| Formula | Space group | System | experimental value | Method | Remark | Average volume per atom [Å^3/atom] |
|---|---|---|---|---|---|---|
| RhCoRu2Ni2 | Cm | at 4 GPa | - | PBEsol | - | 12 |
| In4Al3P3As4 | R3m | at 4.5 GPa | - | SevenNet-0 (machine-learned potential) | - | 24 |
| TiSiC2 | P6_3mc | +1.5% axial strain in the [11-20] direction | - | MACE-MPA-0 (machine-learned potential) | - | 12 |
| RhAl2 | I4/mmm | - | - | SCAN | - | 14 |
| CuBaSO6 | P312 | - | - | GAM | - | 14 |
| NiCr4InSe8 | F-43m | +2.25% axial strain in the [001] direction | - | PBEsol | doubtful | 20 |
| W2Zr2N3 | C2/m | -0.8% axial strain in the [100] direction | - | r2SCAN | - | 12 |
| Mo4W2Nb | C2/m | +0.8% axial strain in the [001] direction | - | r2SCAN | - | 16 |
| Pt2HfSe4Te2 | Cm | -2% (001) biaxial strain | - | rev-vdW-DF2 | - | 24 |
| CH5NO2 | Pc | - | - | vdW-DF2 | - | 9 |
| CrAs2 | Pnnm | - | - | PET-OMat-S (machine-learned potential) | not the ground state | 17 |
| UZn2Ge2 | I4/mmm | - | - | PBEsol | - | 18 |
| Zn11Mn3 | Immm | -2% (001) biaxial strain | - | r2SCAN | doubtful | 14 |
| Ta5C3P2 | R-3m | - | - | r2SCAN | - | 13 |
| C16H10ZnN4O2 | P-1 | at 6 GPa | - | r2SCAN+D3(BJ) | doubtful: the cell isn't fully relaxed | 8 |
| AlGa4CuTe8 | P-42m | +1.5% axial strain in the [001] direction | - | PBEsol | - | 30 |
| NbGeO4 | Cmmm | +1% (001) biaxial strain | - | BEEF-vdW | - | 11 |
| TiWSr2O6 | C2/m | -1.6% axial strain in the [100] direction | - | r2SCAN | - | 12 |
| PbSrBaF6 | Imm2 | +1% axial strain in the [100] direction | - | HSE06 | - | 18 |
| MoV2S6 | P-1 | - | - | rVV10 | - | 18 |
| Bi6Se4S2Te3 | C2/m | - | - | r2SCAN+D3(BJ) | - | 30 |
| NiNbNO | P4/nmm | - | - | LDA | - | 9 |
| Au5Sr | P6/mmm | - | volume = 21.10 Å³/atom (diffraction) | PBEsol | - | 21 |
| InCuCo | I4mm | - | - | PBEsol | - | 14 |